First-principles data

Compound  Symmetry  Case  Functional  Remark  Result  measured
Ni3 Ru1 Si8  No. 221  +0.8% biaxial strain in the (001) plane  PBEsol  -  basal-plane resistivity due to electron-phonon scattering at 300 K 12.72 μΩ·cm; phonon-limited electrical resistivity ρ_c at 300 K 13.38 μΩ·cm; total EPC strength λ 0.238; electron mean free path at 300 K 16.52 nm  -
ZrHfGe2Sb2  P4mm  -  r2SCAN  -  basal-plane resistivity due to electron-phonon scattering at 300 K 16.65 μΩ·cm; phonon-limited electrical resistivity ρ_c at 300 K 68.14 μΩ·cm; total EPC strength λ 0.367; electron mean free path at 300 K 9.038 nm  -
ordered Ca0.2Sr0.8  No. 166  on the lattice of BaSr4  PBEsol  doubtful  basal-plane resistivity due to electron-phonon scattering at 300 K 48.34 μΩ·cm; phonon-limited electrical resistivity ρ_c at 300 K 41.67 μΩ·cm; total EPC strength λ 0.222; electron mean free path at 300 K 12.38 nm  -
Si1 Zr2  No. 140  -  r2SCAN  -  basal-plane resistivity due to electron-phonon scattering at 300 K 31.02 μΩ·cm; phonon-limited electrical resistivity ρ_c at 300 K 11.91 μΩ·cm; electron mean free path at 300 K 10.18 nm  resistivity 49.4 μΩ cm (tetragonal)
Al2 Nb1 Ti1  No. 123  -  r2SCAN  -  basal-plane resistivity due to electron-phonon scattering at 300 K 18.08 μΩ·cm; phonon-limited electrical resistivity ρ_c at 300 K 19.14 μΩ·cm; total EPC strength λ 0.505; electron mean free path at 300 K 6.802 nm  -
Al1 Ba1 Cu2 S4  No. 121  -  r2SCAN  doubtful  basal-plane resistivity due to electron-phonon scattering at 300 K 106.9 μΩ·cm; phonon-limited electrical resistivity ρ_c at 300 K 216.7 μΩ·cm; total EPC strength λ 0.617; electron mean free path at 300 K 2.954 nm  -
Pt1 Sc3 Si2 Zn3  No. 189  -  r2SCAN  -  basal-plane resistivity due to electron-phonon scattering at 300 K 48.78 μΩ·cm; phonon-limited electrical resistivity ρ_c at 300 K 35.94 μΩ·cm; total EPC strength λ 0.388; electron mean free path at 300 K 6.247 nm  -
Ni1 Pd2 Sc3  No. 123  -  r2SCAN  -  basal-plane resistivity due to electron-phonon scattering at 300 K 10.89 μΩ·cm; phonon-limited electrical resistivity ρ_c at 300 K 11.59 μΩ·cm; total EPC strength λ 0.341; electron mean free path at 300 K 8.107 nm  -
NiAs-type SnCu  -  -  r2SCAN  -  basal-plane resistivity due to electron-phonon scattering at 300 K 5.449 μΩ·cm; phonon-limited electrical resistivity ρ_c at 300 K 7.271 μΩ·cm; total EPC strength λ 0.350; electron mean free path at 300 K 16.14 nm  -
B4 Ta1 Ti1  No. 191  -  PBEsol  -  basal-plane resistivity due to electron-phonon scattering at 300 K 5.072 μΩ·cm; total EPC strength λ 0.295; electron mean free path at 300 K 17.57 nm  -
Cu1 Ge1 Sr1  No. 194  -  r2SCAN  -  basal-plane resistivity due to electron-phonon scattering at 300 K 17.97 μΩ·cm; phonon-limited electrical resistivity ρ_c at 300 K 456.4 μΩ·cm; total EPC strength λ 0.425; electron mean free path at 300 K 6.335 nm  -
Co1 Ge2 Pt1 Si2  No. 166  on the lattice of CoNiGe2Si2  PBEsol  -  basal-plane resistivity due to electron-phonon scattering at 300 K 12.49 μΩ·cm; phonon-limited electrical resistivity ρ_c at 300 K 17.04 μΩ·cm; total EPC strength λ 0.315; electron mean free path at 300 K 12.54 nm  -
N2 Ta1 V1  No. 174  -  r2SCAN  doubtful  basal-plane resistivity due to electron-phonon scattering at 300 K 55.12 μΩ·cm; phonon-limited electrical resistivity ρ_c at 300 K 90.25 μΩ·cm; total EPC strength λ 0.190; electron mean free path at 300 K 10.71 nm  -
Zr5NbN6  P-6m2  -  r2SCAN  -  basal-plane resistivity due to electron-phonon scattering at 300 K 78.33 μΩ·cm; phonon-limited electrical resistivity ρ_c at 300 K 24.89 μΩ·cm; total EPC strength λ 0.596; electron mean free path at 300 K 4.814 nm  -
Al4 Cu2 Ni1  No. 139  -  r2SCAN  -  basal-plane resistivity due to electron-phonon scattering at 300 K 6.314 μΩ·cm; phonon-limited electrical resistivity ρ_c at 300 K 5.835 μΩ·cm; total EPC strength λ 0.239; electron mean free path at 300 K 21.27 nm  -
Ga1 Si1 Sr1 Zn2  No. 107  -  r2SCAN  -  basal-plane resistivity due to electron-phonon scattering at 300 K 13.10 μΩ·cm; phonon-limited electrical resistivity ρ_c at 300 K 28.61 μΩ·cm; total EPC strength λ 0.368; electron mean free path at 300 K 12.51 nm  -
BaIrNiZn  R3m  -  r2SCAN  -  basal-plane resistivity due to electron-phonon scattering at 300 K 24.60 μΩ·cm; phonon-limited electrical resistivity ρ_c at 300 K 93.40 μΩ·cm; total EPC strength λ 0.502; electron mean free path at 300 K 7.537 nm  -
Ni3Sn  I4/mmm  -  PBEsol  -  basal-plane resistivity due to electron-phonon scattering at 300 K 9.542 μΩ·cm; phonon-limited electrical resistivity ρ_c at 300 K 4.777 μΩ·cm; total EPC strength λ 0.141; electron mean free path at 300 K 13.59 nm  Ni3Sn (P63/mmc): resistivity 6.5 μΩ cm (single crystal, 300 K, resistivity with current along c)
C2 Ta2 W1 Zr1  No. 156  -  PBEsol  doubtful  basal-plane resistivity due to electron-phonon scattering at 300 K 44.77 μΩ·cm; phonon-limited electrical resistivity ρ_c at 300 K 67.95 μΩ·cm; total EPC strength λ 0.200; electron mean free path at 300 K 9.404 nm  -
Cu1 Pd1  No. 187  -  PBEsol  -  basal-plane resistivity due to electron-phonon scattering at 300 K 2.936 μΩ·cm; phonon-limited electrical resistivity ρ_c at 300 K 3.976 μΩ·cm; total EPC strength λ 0.132; electron mean free path at 300 K 25.93 nm  Cu1 Pd1 (Pm-3m): resistivity 5.48 μΩ cm (polycrystal, 295 K, resistometry)
Ag1 Au2 Mg2 Ti2 Zn1  No. 115  -  r2SCAN  -  basal-plane resistivity due to electron-phonon scattering at 300 K 27.67 μΩ·cm; phonon-limited electrical resistivity ρ_c at 300 K 29.63 μΩ·cm; total EPC strength λ 0.263; electron mean free path at 300 K 7.471 nm  -
Mg3 Y2 Zr1  No. 123  -  r2SCAN  doubtful  basal-plane resistivity due to electron-phonon scattering at 300 K 85.32 μΩ·cm; phonon-limited electrical resistivity ρ_c at 300 K 104.0 μΩ·cm; total EPC strength λ 0.317; electron mean free path at 300 K 3.223 nm  -
Zr4ZnGa  I422  -  PBEsol  -  basal-plane resistivity due to electron-phonon scattering at 300 K 79.09 μΩ·cm; phonon-limited electrical resistivity ρ_c at 300 K 29.68 μΩ·cm; total EPC strength λ 0.386; electron mean free path at 300 K 3.792 nm  -
CaRhAl4Si2  P4/mmm  on the lattice of SrRhAl4Si2  r2SCAN  -  basal-plane resistivity due to electron-phonon scattering at 300 K 24.94 μΩ·cm; phonon-limited electrical resistivity ρ_c at 300 K 43.72 μΩ·cm; total EPC strength λ 0.345; electron mean free path at 300 K 10.08 nm  -
Al2 Pt3 Rh1 Y2  No. 156  -  r2SCAN  -  basal-plane resistivity due to electron-phonon scattering at 300 K 19.05 μΩ·cm; phonon-limited electrical resistivity ρ_c at 300 K 26.81 μΩ·cm; total EPC strength λ 0.348; electron mean free path at 300 K 7.547 nm  -
Ag  -  -0.8% uniaxial strain along [111]  PBEsol  -  basal-plane resistivity due to electron-phonon scattering at 300 K 1.621 μΩ·cm; phonon-limited electrical resistivity ρ_c at 300 K 1.595 μΩ·cm; total EPC strength λ 0.122; electron mean free path at 300 K 53.51 nm  unstrained Ag (Fm-3m): electron–phonon coupling constant 0.1 (empirical, from tunnelling, Tc and specific heat); unstrained Ag (fcc, Fm-3m): resistivity 1.61 μΩ cm (298 K), resistivity 1.6 μΩ cm (293 K)
Cu1 Sc1 Y1  No. 107  -  PBEsol  doubtful  basal-plane resistivity due to electron-phonon scattering at 300 K 93.17 μΩ·cm; phonon-limited electrical resistivity ρ_c at 300 K 385.7 μΩ·cm; total EPC strength λ 0.868; electron mean free path at 300 K 1.340 nm  -
Ba1 Ni1 Zn2  No. 166  -  r2SCAN  -  basal-plane resistivity due to electron-phonon scattering at 300 K 25.72 μΩ·cm; phonon-limited electrical resistivity ρ_c at 300 K 128.4 μΩ·cm; total EPC strength λ 0.688; electron mean free path at 300 K 4.521 nm  -
Al1 Ca1 Si1  No. 109  -  r2SCAN  -  basal-plane resistivity due to electron-phonon scattering at 300 K 70.95 μΩ·cm; phonon-limited electrical resistivity ρ_c at 300 K 78.27 μΩ·cm; total EPC strength λ 0.929; electron mean free path at 300 K 2.818 nm  -
TaAuAg  P4/nmm  -  r2SCAN  -  basal-plane resistivity due to electron-phonon scattering at 300 K 8.267 μΩ·cm; phonon-limited electrical resistivity ρ_c at 300 K 25.74 μΩ·cm; total EPC strength λ 0.317; electron mean free path at 300 K 15.05 nm  -
Sc1 Y1 Zn2  No. 123  -  r2SCAN  -  basal-plane resistivity due to electron-phonon scattering at 300 K 31.04 μΩ·cm; phonon-limited electrical resistivity ρ_c at 300 K 58.79 μΩ·cm; total EPC strength λ 0.388; electron mean free path at 300 K 4.138 nm  -
BaIrNiAu  R3m  on the lattice of BaIrNiCu  r2SCAN  -  basal-plane resistivity due to electron-phonon scattering at 300 K 14.29 μΩ·cm; phonon-limited electrical resistivity ρ_c at 300 K 47.45 μΩ·cm; total EPC strength λ 0.183; electron mean free path at 300 K 15.34 nm  -